Calculated properties

According to DFT-HSE06, Cl1 Nb1 O8 Pb2 Se2 in P21 has a formation energy of -1.4 eV per atom.
At the DFT-PBEsol level, thallium lead iodide in Cmcm shows a formation energy of -0.6 eV per atom.
According to r²SCANh, B1 silver bromide has a formation energy of -0.5 eV per atom. Experiment gives it a formation enthalpy of -100.37 kJ/mol (298 K).
According to DFT-PBE, YAG (YAG) has a formation energy of -3.3 eV per atom. In the lab, it shows a formation enthalpy of -7177 kJ/mol (298 K, calorimetry).
At the r²SCAN+D3 level, Na2Ti6O13 in C2/m shows a formation energy of -3.2 eV per atom. Experiment gives it a formation enthalpy of -6320 kJ/mol (powder, 298.15 K, hydrofluoric acid solution calorimetry).
According to DFT-PBEsol, low-barium disilicate has a formation energy of -3.0 eV per atom. In the lab, BaSi2O5 (Pnma) shows a formation enthalpy of -609 kcal/mol (298 K).
At the DFT-r2SCAN level, manganese phosphorus trisulfide in C2/m shows a formation energy of -0.7 eV per atom.
At the vdW-DF-cx level, Pd3 Si1 in Pnma shows a formation energy of -0.6 eV per atom. In the lab, Pd3 Si1 (Pnma) shows a formation enthalpy of -253 kJ/mol (298 K).